Computed values

formula; symmetry; system; functional; remark; result; measured
alpha-sodium disulfide; P-62m, no. 189; (0001) biaxial strain, ε = +1%; PBE; -; effective mass of electrons 0.38 m₀; -
Cu3Au-type MnNi3; -; -; WC; -; volume 10.8 A^3/atom; volume = 11.60 Å³/atom (diffraction)
AlSbSe2Te; -; two-dimensional (2D) nanosheet, in the SbGaSe2Te lattice; r2SCAN+D3(BJ); -; calculated Eg 0.00 eV; -
orthorhombic GeO6Si2; C222, no. 21; ε_[010] = +1%, uniaxial; PBEsol; doubtful; harmonic mean of the directional hole effective masses 3.158 m₀; -
cubic HfRh3; Pm-3m, no. 221; (001) biaxial strain, ε = -3.6%; PBEsol; -; volume 14.3 A^3/atom; unstrained HfRh3 (Pm-3m): volume = 14.96 Å³/atom (diffraction)
monoclinic GaO3Y; C2/m, no. 12; -; HSE06@PBE; -; calculated lowest direct band-gap energy E_dir 5.094 eV; -
orthorhombic Mn2Na2O7Si2; Ama2, no. 40; -; PBE+U; -; "lattice parameter a 13.90 Å; lattice constant b 9.674 Å; cell parameter along the c axis 5.269 Å"; -
O3-NaO2V; -; (001) biaxial strain, ε = +3%; PBEsol; not the ground state; strain perpendicular to the (001) plane -2.069 %; -